Calculations on RaPbSi2O6 [Cmcm, orthorhombic] with DFT-r2SCAN (remark: without LO-TO splitting) yield a highest-frequency Γ mode without LO–TO splitting of 1119 1/cm.
Calculations on Li2Si2O5 (lithium disilicate) [Pbcn, orthorhombic] with DFT-r2SCAN (remark: without LO-TO splitting) yield a highest-frequency Γ mode without LO–TO splitting of 1272 1/cm.
Calculations on Cu2ZrTeSeS [C2/m, monoclinic] with DFT-r2SCAN (remark: without LO-TO splitting) yield a highest-frequency Γ mode without LO–TO splitting of 318 1/cm.
With r²SCAN+rVV10, we obtain for GaSbO3 [R-3, rhombohedral] (remark: without LO-TO splitting) a highest-frequency Γ mode without LO–TO splitting of 757 1/cm.
With DFT-r2SCAN, we obtain for CaAgSb [Pnma, orthorhombic] (remark: without LO-TO splitting) a highest-frequency Γ mode without LO–TO splitting of 211 1/cm.
Calculations on CaCuF4 [I4/mcm] with PBEsol+U (remark: without LO-TO splitting) yield a highest-frequency Γ mode without LO–TO splitting of 498 1/cm.
Calculations on Mn5GaSe8 [F-43m] with DFT-r2SCAN (remark: without LO-TO splitting) yield a highest-frequency Γ mode without LO–TO splitting of 256 1/cm.
With DFT-r2SCAN, we obtain for PbTi2O6 [C2/m, monoclinic] (remark: without LO-TO splitting) a highest-frequency Γ mode without LO–TO splitting of 722 1/cm.
With r²SCAN+rVV10, we obtain for MnGeSe3 [P21/m] (remark: without LO-TO splitting) a highest-frequency Γ mode without LO–TO splitting of 260 1/cm.
With r²SCAN+rVV10, we obtain for CsCl-type indium monotelluride (remark: has imaginary modes; without LO-TO splitting) a highest-frequency Γ mode without LO–TO splitting of 8 1/cm.
Calculations on TeO2F2 [P4/mmm, tetragonal] with r²SCAN+rVV10 (remark: has imaginary modes; without LO-TO splitting) yield a highest-frequency Γ mode without LO–TO splitting of 880 1/cm.
Calculations on BaSnTeO6 [P312] with DFT-r2SCAN (remark: without LO-TO splitting) yield a highest-frequency Γ mode without LO–TO splitting of 682 1/cm.
With r²SCAN+U, we obtain for La4FeGa3O12 [P-1, triclinic] (remark: without LO-TO splitting) a highest-frequency Γ mode without LO–TO splitting of 699 1/cm.
Calculations on D022 VPt3 [I4/mmm, tetragonal] with DFT-r2SCAN (remark: without LO-TO splitting) yield a highest-frequency Γ mode without LO–TO splitting of 187 1/cm.
With r²SCAN+U, we obtain for CrNb2O6 [C2/c] (remark: without LO-TO splitting) a highest-frequency Γ mode without LO–TO splitting of 902 1/cm.
Calculations on InAl2Sb3 [Cc, monoclinic] with r²SCAN+rVV10 (remark: without LO-TO splitting) yield a highest-frequency Γ mode without LO–TO splitting of 320 1/cm.
Calculations on Te2O5 (ditellurium pentoxide) [P21, monoclinic] with DFT-r2SCAN (remark: without LO-TO splitting) yield a highest-frequency Γ mode without LO–TO splitting of 817 1/cm.
Calculations on orthorhombic palladium disulfide with r²SCAN+rVV10 (remark: without LO-TO splitting) yield a highest-frequency Γ mode without LO–TO splitting of 476 1/cm. Experiment gives PdS2 (Pbca) a highest zone-centre phonon of 482 cm⁻¹ (film, 10 nm, polarized Raman).
With DFT-r2SCAN, we obtain for Cd2ZnS3 [Imm2] (remark: without LO-TO splitting) a highest-frequency Γ mode without LO–TO splitting of 313 1/cm.
Calculations on CaHfGe2O7 [C2, monoclinic] with DFT-r2SCAN (remark: without LO-TO splitting) yield a highest-frequency Γ mode without LO–TO splitting of 893 1/cm.
With r²SCAN+rVV10, we obtain for Cu(NO3)2 (copper(II) nitrate) [P-1, triclinic] (remark: without LO-TO splitting) a highest-frequency Γ mode without LO–TO splitting of 1454 1/cm.
With DFT-r2SCAN, we obtain for Zn2Pd3O8 [C2/m, monoclinic] (remark: without LO-TO splitting) a highest-frequency Γ mode without LO–TO splitting of 665 1/cm.
Calculations on MgMnIn4S8 [R3m, rhombohedral] with DFT-r2SCAN (remark: without LO-TO splitting) yield a highest-frequency Γ mode without LO–TO splitting of 357 1/cm.
With r²SCAN+rVV10, we obtain for orthorhombic germanium disulfide [Fdd2, orthorhombic] (remark: without LO-TO splitting) a highest-frequency Γ mode without LO–TO splitting of 434 1/cm.
Calculations on Cu3AsSeS3 [Cm, monoclinic] with DFT-r2SCAN (remark: without LO-TO splitting) yield a highest-frequency Γ mode without LO–TO splitting of 315 1/cm.
Calculations on MgVO3 [Cmcm] with PBEsol+U (remark: without LO-TO splitting) yield a highest-frequency Γ mode without LO–TO splitting of 980 1/cm.
With DFT-r2SCAN, we obtain for Ca2OSe [P4/nmm] (remark: has imaginary modes; without LO-TO splitting) a highest-frequency Γ mode without LO–TO splitting of 453 1/cm.
With r²SCAN+U, we obtain for La2Ni2O5 [C2/c, monoclinic] (remark: without LO-TO splitting) a highest-frequency Γ mode without LO–TO splitting of 673 1/cm.
With DFT-r2SCAN, we obtain for Er3Ag3Ga8 [Immm, orthorhombic] (remark: without LO-TO splitting) a highest-frequency Γ mode without LO–TO splitting of 244 1/cm.
Calculations on CaVOS2 [C2/m, monoclinic] with DFT-r2SCAN (remark: without LO-TO splitting) yield a highest-frequency Γ mode without LO–TO splitting of 694 1/cm.
Calculations on BaCaSc2F10 [I4/mmm, tetragonal] with DFT-r2SCAN (remark: without LO-TO splitting) yield a highest-frequency Γ mode without LO–TO splitting of 508 1/cm.
With DFT-r2SCAN, we obtain for HgZnS2 [I-42d, tetragonal] (remark: without LO-TO splitting) a highest-frequency Γ mode without LO–TO splitting of 316 1/cm.